An Au atom occupying a Ni lattice site (site 2 of 2) in orthorhombic Ni3V2O8 (nickel orthovanadate) in Cmce, orthorhombic (1/6 substitution) was studied in HSEsol (remark: doubtful: the moment doesn't fit the electron count, so bands are partly filled on this k-mesh), where its calculated widest DOS gap near the Fermi level E_F equals 1.539 eV, its calculated HOMO-LUMO energy gap ΔE_HL equals 0.000 eV, its net spin magnetization integrated over the cell equals 10 μ_B and its largest on-site spin moment equals 1.702 μ_B. Experimentally, undoped Ni3V2O8 (Kagome staircase, commensurate antiferromagnetic state, Cmce) has a band gap of 2.35 eV (single crystal, 1.6 K, optical absorption).

A Rh atom occupying a Nb lattice site in ilmenite-type lithium metaniobate in R-3, rhombohedral (1/8 substitution) was studied in HSE06 hybrid DFT, where its calculated widest DOS gap near the Fermi level E_F equals 2.174 eV, its calculated HOMO-LUMO energy gap ΔE_HL equals 1.530 eV, its net spin magnetization integrated over the cell equals 2 μ_B and its largest on-site spin moment equals 1.142 μ_B. Experiment gives undoped LiNbO3 (R3c) an optical gap of 3.78 eV (single crystal, indirect, non-reduced crystal, optical absorption).

A neutral Xe interstitial defect in rhombohedral Mg2BaAs2O8 in R-3, rhombohedral (52-atom supercell) was studied in r2SCAN+D3(BJ)-ATM, where its calculated widest DOS gap near the Fermi level E_F equals 3.640 eV and its calculated HOMO-LUMO energy gap ΔE_HL equals 3.640 eV.

A Cl atom occupying a S lattice site in orthorhombic Cd3MgS2Se2 in Fmm2, orthorhombic (1/8 substitution) was studied in HSE06 hybrid DFT, where its calculated widest DOS gap near the Fermi level E_F equals 2.054 eV and its calculated HOMO-LUMO energy gap ΔE_HL equals 0.000 eV.

Within r2SCAN+rVV10, rhombohedral Li2RbSbBr6 in R-3, rhombohedral is found to have a calculated widest DOS gap near the Fermi level E_F of 3.259 eV and a calculated HOMO-LUMO energy gap ΔE_HL of 3.259 eV.

A Sr atom occupying a Na lattice site (site 2 of 2) in tetragonal sodium cadmium tin sulfide (Na2CdSnS4) in I-4, tetragonal (1/8 substitution) was studied in r2SCAN meta-GGA, where its calculated widest DOS gap near the Fermi level E_F equals 2.141 eV and its calculated HOMO-LUMO energy gap ΔE_HL equals 0.000 eV.

Within DFT-LDA, a Bi atom occupying a Ba lattice site in cubic barium niobium iridium oxide (Ba2NbIrO6) in Fm-3m, cubic (1/8 substitution) is found to have a calculated widest DOS gap near the Fermi level E_F of 0.992 eV and a calculated HOMO-LUMO energy gap ΔE_HL of 0.000 eV.

A neutral N vacancy (site 1 of 7) in Y2Sc4InN7 in Imm2 (28-atom cell) was studied in r2SCAN meta-GGA, where its calculated widest DOS gap near the Fermi level E_F equals 0.381 eV and its calculated HOMO-LUMO energy gap ΔE_HL equals 0.000 eV.

Within r2SCAN+rVV10, a neutral Mo vacancy in hexagonal nickel molybdenum oxide (Ni2Mo3O8) in P6_3mc, hexagonal (26-atom supercell) is found to have a calculated widest DOS gap near the Fermi level E_F of 0.341 eV and a calculated HOMO-LUMO energy gap ΔE_HL of 0.341 eV. Measurements on undoped Ni2Mo3O8 (polar hexagonal A2Mo3O8 (kamiokite type), P63mc) find a band gap of 1.7 eV (single crystal, optical transmittance).

Within DFT-LDA, a neutral native Br interstitial in triclinic CsGeBrI2 in P1, triclinic (30-atom supercell) is found to have a calculated widest DOS gap near the Fermi level E_F of 0.754 eV and a calculated HOMO-LUMO energy gap ΔE_HL of 0.000 eV.

Within HSE06+D3(BJ), a neutral O vacancy (site 2 of 2) in triclinic As2OS2 in P1, triclinic (30-atom supercell) is found to have a calculated widest DOS gap near the Fermi level E_F of 1.831 eV and a calculated HOMO-LUMO energy gap ΔE_HL of 1.831 eV.

A vanadium atom occupying a Ti lattice site in tetragonal TiSr2O3F2 in P4/nmm, tetragonal (12.5% V doping) was studied in M05-2X, where its calculated widest DOS gap near the Fermi level E_F equals 7.479 eV, its calculated HOMO-LUMO energy gap ΔE_HL equals 7.479 eV, its net spin magnetization integrated over the cell equals 1 μ_B and its largest on-site spin moment equals 0.970 μ_B. Measurements on undoped TiSr2O3F2 (P4/nmm) find a band gap of 3.36 eV (powder, 295 K, diffuse reflectance).

A neutral As-on-Al antisite (next to 1 As and 3 Sb) in In2Al2AsSb3 in Pm (32-atom cell) was studied in B1WC (remark: doubtful), where its calculated widest DOS gap near the Fermi level E_F equals 0.562 eV and its calculated HOMO-LUMO energy gap ΔE_HL equals 0.562 eV.

trigonal barium titanium vanadium oxide (BaTiV2O8) in P-3m1, trigonal was studied in M08-SO, where its calculated widest DOS gap near the Fermi level E_F equals 7.020 eV and its calculated HOMO-LUMO energy gap ΔE_HL equals 7.020 eV.

A neutral S-on-Hg antisite (site 1 of 3) in monoclinic ordered Hg0.5Zn0.5S in Pm, monoclinic (24-atom supercell) was studied in TASK, where its calculated widest DOS gap near the Fermi level E_F equals 1.713 eV and its calculated HOMO-LUMO energy gap ΔE_HL equals 1.713 eV.

Within RS-DDH, an Ir atom occupying an Ag lattice site in chalcopyrite silver aluminum ditelluride (1/10 substitution) is found to have a calculated widest DOS gap near the Fermi level E_F of 1.170 eV and a calculated HOMO-LUMO energy gap ΔE_HL of 1.170 eV. Experiment gives undoped AgAlTe2 (I-42d) a band gap of 2.27 eV (300 K, room-temperature measurement quoted from Tell et al.).

A neutral Zn vacancy in orthorhombic ordered Mg0.5Zn0.5Te in Pnma, orthorhombic (32-atom supercell) was studied in HSE06 hybrid DFT (remark: doubtful: the moment doesn't fit the electron count, so bands are partly filled on this k-mesh), where its calculated widest DOS gap near the Fermi level E_F equals 2.172 eV, its calculated HOMO-LUMO energy gap ΔE_HL equals 0.000 eV, its net spin magnetization integrated over the cell equals 1 μ_B and its largest on-site spin moment equals 0.502 μ_B.

A neutral Ti vacancy in cubic Zn2TiO4 (dizinc titanate) in Fd-3m, cubic (28-atom supercell) was studied in HSE06 hybrid DFT, where its calculated widest DOS gap near the Fermi level E_F equals 2.362 eV, its calculated HOMO-LUMO energy gap ΔE_HL equals 0.724 eV, its net spin magnetization integrated over the cell equals 4 μ_B and its largest on-site spin moment equals 0.768 μ_B. As measured, undoped Zn2TiO4 (cubic inverse spinel, Fd-3m) has an optical gap of 3.56 eV (direct Tauc plot, phase assigned within multiphase powder, diffuse reflectance Tauc plot).

Within HSE06 hybrid DFT, a neutral Al vacancy (site 1 of 2) in monoclinic Al2Ga3BAs6 in C2, monoclinic (72-atom supercell) is found to have a calculated widest DOS gap near the Fermi level E_F of 1.196 eV and a calculated HOMO-LUMO energy gap ΔE_HL of 0.000 eV.

famatinite In0.25Ga0.75As was studied in HSE06 hybrid DFT, where its calculated widest DOS gap near the Fermi level E_F equals 0.972 eV and its calculated HOMO-LUMO energy gap ΔE_HL equals 0.972 eV. When In0.25Ga0.75As (alloy, F-43m) is measured, the band gap is 1.18 eV (film, strained on GaAs, optical measurement).

Within optB86b-vdW, a two-dimensional crystal of zirconium tin sulfide (ZrSn4S10) is found to have a calculated widest DOS gap near the Fermi level E_F of 0.920 eV and a calculated HOMO-LUMO energy gap ΔE_HL of 0.920 eV.

Within MGGAC, a neutral native As interstitial in half-Heusler lithium zinc arsenide (48-atom supercell) (remark: doubtful) is found to have a calculated widest DOS gap near the Fermi level E_F of 0.394 eV. Experimentally, undoped LiZnAs (F-43m) has a band gap of 1.51 eV.

A neutral W vacancy in orthorhombic MnWO4 (manganese tungsten oxide) in Cmcm, orthorhombic (36-atom supercell) was studied in HSE06 hybrid DFT (remark: not the ground state; doubtful), where its calculated widest DOS gap near the Fermi level E_F equals 1.638 eV, its calculated HOMO-LUMO energy gap ΔE_HL equals 1.638 eV, its net spin magnetization integrated over the cell equals 26 μ_B and its largest on-site spin moment equals 4.394 μ_B.

Within HSE06 hybrid DFT, orthorhombic magnesium zinc sulfide (MgZn2S3) in Pmn2_1, orthorhombic is found to have a calculated widest DOS gap near the Fermi level E_F of 3.553 eV and a calculated HOMO-LUMO energy gap ΔE_HL of 3.553 eV.

Within r2SCAN meta-GGA, a neutral In-on-Sc antisite in Sc2InAl3N6 in P-3m1 (48-atom cell) is found to have a calculated widest DOS gap near the Fermi level E_F of 1.862 eV and a calculated HOMO-LUMO energy gap ΔE_HL of 1.862 eV.

Within HSE06 hybrid DFT, monoclinic magnesium aluminum lead sulfide (Mg3AlPb11S15) in Cm, monoclinic is found to have a calculated widest DOS gap near the Fermi level E_F of 0.980 eV and a calculated HOMO-LUMO energy gap ΔE_HL of 0.000 eV.

Within rSCAN, rhombohedral gallium aluminum sulfide (GaAlS3) in R32, rhombohedral is found to have a calculated widest DOS gap near the Fermi level E_F of 1.696 eV and a calculated HOMO-LUMO energy gap ΔE_HL of 1.696 eV.

monoclinic cadmium indium gallium oxide (CdInGaO4) in Cm, monoclinic was studied in SCAN, where its calculated widest DOS gap near the Fermi level E_F equals 0.856 eV and its calculated HOMO-LUMO energy gap ΔE_HL equals 0.856 eV.

Within r2SCAN+rVV10, orthorhombic SrSeO3 (strontium selenite) in Pnma, orthorhombic is found to have a calculated widest DOS gap near the Fermi level E_F of 4.369 eV and a calculated HOMO-LUMO energy gap ΔE_HL of 4.369 eV.

Within HSE06 hybrid DFT, Cl substituting for S in MgAg2SnS4 in P-42m (1 in 16) is found to have a calculated widest DOS gap near the Fermi level E_F of 0.789 eV, a calculated HOMO-LUMO energy gap ΔE_HL of 0.789 eV, a net spin magnetization integrated over the cell of 1 μ_B and a largest on-site spin moment of 0.205 μ_B.

A neutral Cl-on-vanadium antisite in monoclinic vanadium aluminum chloride (VAl2Cl8) in C2/c, monoclinic (44-atom supercell) was studied in r2SCAN meta-GGA, where its calculated widest DOS gap near the Fermi level E_F equals 1.335 eV and its calculated HOMO-LUMO energy gap ΔE_HL equals 0.000 eV.

Within HISS, a neutral Te vacancy in trigonal Zn3HgSe3Te in P3m1, trigonal (32-atom supercell) is found to have a calculated widest DOS gap near the Fermi level E_F of 0.830 eV and a calculated HOMO-LUMO energy gap ΔE_HL of 0.830 eV.